First-principles data

At the rigid-ion Morse (force field) level, MgO [Fm-3m] shows a bulk modulus of 169 GPa. In experiments on it, the bulk modulus is 163.1 GPa (experimental value quoted from Sinogeikin and Bass).
At the DFT-LDA level, rhombohedral TaSeS [R3m] ((1+1) SL) shows a density of states within about 0.4 eV of the Fermi level of 0.471 states/eV per atom.
According to DFT (PBEsol), tetragonal MgAgAs [P4/nmm] has an elastic constant C33 of 119.1 GPa, an elastic constant C44 of 28.75 GPa, a highest zone-centre vibration of the computed cell of 244.6 cm⁻¹, a Poisson's ratio (Hill average) of 0.340, a longitudinal speed of sound in a polycrystal of 4.301 km/s and a transverse speed of sound in a polycrystal of 2.119 km/s.
According to PET-OMAD-S (machine-learned potential), orthorhombic Ca2Pt2Cd [Immm] has an energy of formation of -0.78 eV/atom.